Computed values

Compound, Symmetry, Case, Functional, Remark, Result, experiment
CoPt3Ge2Si2, No. 99, -, r²SCAN, -, density of states within about 0.2 eV of the Fermi energy 0.194 states/eV per atom, -
RuRhCo2, No. 156, under biaxial strain of +0.75% in the (0001) plane, GGA-PBE, -, calculated VBM–CBM gap 0.0 eV, -
TiTa2Nb2N5, No. 160, -, GGA-PBE, -, V/N 11 Å³ per atom, -
rhombohedral LiNbO3, No. 161, uniaxial strain ε = -1.5% along [11-20], r²SCAN, -, V/N 10 Å³ per atom, "unstrained LiNbO3 (R3c): volume 10.62 Å³/atom (293 K, diffraction)"
YSiGeNbO8, No. 119, -, LDA, -, V/N 11 Å³ per atom, -
CdMg4SeTe4, R-3m, -, MACE-MPA-0 (machine-learned potential), -, formation energy per atom -0.8 eV atom⁻¹, -
La6CdInC2, No. 123, under biaxial strain of +1.6% in the (110) plane, GGA-PBEsol, -, density of states within about 0.2 eV of the Fermi energy 1.010 states/eV per atom; strain energy per atom 4.424 meV atom⁻¹; half-trace of the in-plane stress tensor (compression negative) 1.626 GPa, -
low cristobalite (SiO2), -, -, RPBE, doubtful: it includes the strain energy of another functional's geometry, energy relative to the C2221 phase -0.17 meV atom⁻¹, -
Bi2Al2As3I3, -, "ultrathin sheet, at the lattice parameters of Bi2Al2As3Br3", optB86b-vdW, -, calculated VBM–CBM gap 0.9 eV, -
SnSi2Ge3, No. 44, "(001) biaxial strain, ε∥ = +2.4%, ε⊥ = 0", TASK, -, calculated VBM–CBM gap 0.8 eV, -
NaAuTe, No. 129, -, PET-OMAD-S (machine-learned potential), -, formation energy per atom -0.4 eV atom⁻¹, -
Ba2TaTiO6, No. 225, -, RPBE, -, density of states within about 0.2 eV of the Fermi energy 0.242 states/eV per atom, -